Calculations on MnFe2O4 (space group Cmcm) with r2SCAN+U+rVV10 yield a maximum magnetic moment on an individual atom of 4.12 μ_B, a magnetization of 0.00 T and an energy by which FM order is favored over the best competing order of -145 meV per magnetic atom. When MnFe2O4 (spinel, Fd-3m) is measured, the ordered moment is 4.6 μB (for Mn, 4.2 K, tetrahedral A-site average, about 81% Mn, rest Fe, neutron diffraction) and the saturation magnetisation is 0.5 T (293 K).

With DFT (PBE), we obtain for rhombohedral NiMnCr2O6 (space group #146) a maximum magnetic moment on an individual atom of 2.53 μ_B.

With r2SCAN meta-GGA, we obtain for cubic YMgCo4 (space group #216) a maximum magnetic moment on an individual atom of 1.72 μ_B, a magnetization of 0.75 T, a magnitude of the spin polarization at the Fermi level of 65 % and an energy by which FM order is favored over the best competing order of 63.6 meV per magnetic atom. Experimentally, it has an ordered moment of 1 μB (for Co, spontaneous magnetization per Co atom).

With r2SCAN meta-GGA, we obtain for monoclinic LiAlVO3 (space group #12) a maximum magnetic moment on an individual atom of 2.06 μ_B, a magnetization of 0.00 T and an energy by which FM order is favored over the best competing order of -326 meV per magnetic atom.

Calculations on tetragonal CrO2 (space group #122) with r2SCAN+U yield a maximum magnetic moment on an individual atom of 1.65 μ_B, a magnetization of 0.46 T, a magnitude of the spin polarization at the Fermi level of 100 % and an energy by which FM order is favored over the best competing order of 22.2 meV per magnetic atom. In experiments on CrO2 (P42/mnm), the saturation magnetisation is 0.647 T (298 K).

With r2SCAN+U, we obtain for trigonal Li2BaMnV2O8 (space group #147) (remark: the magnetic order is undecided) a maximum magnetic moment on an individual atom of 4.22 μ_B, a magnetization of 0.00 T and an energy by which FM order is favored over the best competing order of 0.0 meV per magnetic atom.

Calculations on tetragonal Cr2TiO6 (space group #136) with DFT (PBE) yield a maximum magnetic moment on an individual atom of 1.69 μ_B, a magnetization of 0.52 T, a magnitude of the spin polarization at the Fermi level of 100 % and an energy by which FM order is favored over the best competing order of 54 meV per magnetic atom.

Calculations on rhombohedral V2O3 with DFT (PBE) yield a maximum magnetic moment on an individual atom of 1.21 μ_B, a magnetization of 0.00 T, a magnitude of the spin polarization at the Fermi level of 0.0 % and an energy by which FM order is favored over the best competing order of -23 meV per magnetic atom. Measurements on V2O3 (R-3c) find an ordered moment of 1.2 μB (for V).

Calculations on trigonal Rb8LaFe (space group #164) with r2SCAN meta-GGA yield a maximum magnetic moment on an individual atom of 3.05 μ_B and a magnitude of the spin polarization at the Fermi level of 3 %.

Calculations on rhombohedral FeVF6 (space group #148) with r2SCAN meta-GGA yield a maximum magnetic moment on an individual atom of 3.96 μ_B and a magnetization of 0.35 T.

With r2SCAN meta-GGA, we obtain for tetragonal MnTi3N4 (space group #139) (remark: the magnetic order is undecided) a maximum magnetic moment on an individual atom of 3.34 μ_B, a magnetization of 0.53 T, a magnitude of the spin polarization at the Fermi level of 1 % and an energy by which FM order is favored over the best competing order of 3 meV per magnetic atom.

Calculations on trigonal NiMnF6 (space group #163) with r2SCAN+U yield a maximum magnetic moment on an individual atom of 2.55 μ_B, a magnetization of 0.66 T and an energy by which FM order is favored over the best competing order of 4 meV per magnetic atom. When NiMnF6 (LiSbF6 type, R-3) is measured, the saturation moment per atom is 0.569 μB (4.2 K, magnetization vs 1/H).

Calculations on monoclinic TlEuCu2O4 (space group #10) with r2SCAN meta-GGA yield a maximum magnetic moment on an individual atom of 6.07 μ_B, a magnetization of 0.55 T, a magnitude of the spin polarization at the Fermi level of 100 % and an energy by which FM order is favored over the best competing order of 3 meV per magnetic atom.

Calculations on rhombohedral Ba3Fe4MoO12 (space group #146) with r2SCAN+U yield a maximum magnetic moment on an individual atom of 4.01 μ_B, a magnetization of 0.00 T and an energy by which FM order is favored over the best competing order of -154 meV per magnetic atom.

Calculations on tetragonal EuNi2Ru2B4 (space group #77) with DFT (PBE) yield a maximum magnetic moment on an individual atom of 6.50 μ_B, a magnetization of 0.75 T, a magnitude of the spin polarization at the Fermi level of 26 % and an energy by which FM order is favored over the best competing order of 2 meV per magnetic atom.

With r2SCAN+U+rVV10, we obtain for tetragonal Cs2NaMnCl6 (space group #123) a maximum magnetic moment on an individual atom of 3.75 μ_B, a magnetization of 0.00 T and an energy by which FM order is favored over the best competing order of -39.4 meV per magnetic atom.